DFT results

crystal, space group, case, functional, remark, calculated band gap E_g [eV], experiment
Mo3WTe2S6, "Pm, monoclinic", -, GW (G0W0@PBEsol), -, 1.12, -
NbTa, "Pm-3m, cubic", -, PBEsol, -, 0.00, -
WTi(100) surface, "Cmmm, orthorhombic", d_slab = 7.8 Å, PBEsol, -, 0.00, -
MoWTa, "Fmm2, orthorhombic", -, r2SCAN, -, 0.00, -
zinc-blende CdTe(110) surface, -, d_slab = 11.4 Å, PBEsol, -, 1.27, "bulk CdTe (cubic, F-43m): band gap 1.44 eV (direct)"
Hg4CdS5, "Imm2, orthorhombic", -, r2SCAN, doubtful: the gap is so narrow that the bands may be crossed or inverted, 0.08, -
Li2AgSb, Cmcm, "(100) surface, 4.0 Å film", HSE06@PBE, "doubtful: the step to a band edge, which was taken from another method's bands, may not hold here", 0.59, -
VNbO5(010) surface, "Cm, monoclinic", d_slab = 9.2 Å, PBEsol, -, 1.66, -
AlGa3P2As2, "Cm, monoclinic", -, HSE06@PBE, -, 2.09, -
Ga2YLaO6, "I-42m, tetragonal", -, LDA, -, 3.65, -
GeSiO4, "P2_1/c, monoclinic", -, WC, -, 2.97, -
Ru2PAs(010) surface, "Pmn2_1, orthorhombic", d_slab = 11.2 Å, PW91, -, 0.00, -
InGa2P2As, Imm2, "(100) surface, 8.1 Å film", HSE06@PBE, -, 1.92, -
WMoS3Se, Pm, -, LDA, -, 0.72, -
BiMg2, "Amm2, orthorhombic", -, r2SCAN, -, 0.00, -
ZnCdSeTe(11-20) surface, "R3m, rhombohedral", d_slab = 6.5 Å, r2SCAN, -, 1.95, -
Zn2PI, R3m, -, HSE06+D3(BJ), -, 1.72, -
SnO2, "R32, rhombohedral", -, PBE0@PBE, -, 4.54, SnO2 (P42/mnm): band gap 3.7 eV (n-type)
ReK2I6, "Fm-3m, cubic", -, AM05, -, 0.62, -
SnCuO2, "P4mm, tetragonal", "two-dimensional (2D) nanosheet, 4L", LDA, -, 0.00, -
rock-salt HfC, Fm-3m, "(001) surface, 11.6 Å film", LDA, -, 0.00, -
Y2Sc3AlIn2N8, Pmm2, -, r2SCANh, -, 1.97, -
SiSe2, "I-42d, tetragonal", -, PBE, -, 2.43, SiSe2 (phase not stated): band gap 2.4 eV
GeBiSbTe4, "R3m, rhombohedral", -, B3LYP, "doubtful: the step to a band edge, which was taken from another method's bands, may not hold here", 0.62, "GeBiSbTe4 (trigonal, R-3m): band gap 0.2 eV"
TiZrHf2O8, "P-42m, tetragonal", -, PBE, -, 3.35, -
SiC, "Cm, monoclinic", -, HSE06@PBE, -, 3.04, "SiC (6H, P63mc): band gap 2.86 eV (298 K, indirect)"
WSSe, "P-3m1, trigonal", "two-dimensional (2D) nanosheet, 1-layer slab", HSEsol, -, 2.39, "WSSe (P3m1): optical gap 1.9 eV (film, 1 layer, 0 K, photoluminescence)"
InCdNiLi(110) surface, "F-43m, cubic", d_slab = 4.5 Å, PW91, -, 0.00, -
Al3As2Sb, "Imm2, orthorhombic", -, r2SCANh, -, 1.84, -
Li2SnN2, P-3m1, "(10-11) surface, 10.0 Å film", PBE+D3(BJ), -, 0.78, -
K2As2SnS6, "P-3, trigonal", -, HSE06@PBE, -, 2.19, "optical gap 1.89 eV (at an unstated temperature, by diffuse reflectance, on a powder)"
Al8Cu2RuCo, "I4/mmm, tetragonal", -, TPSS, -, 0.00, -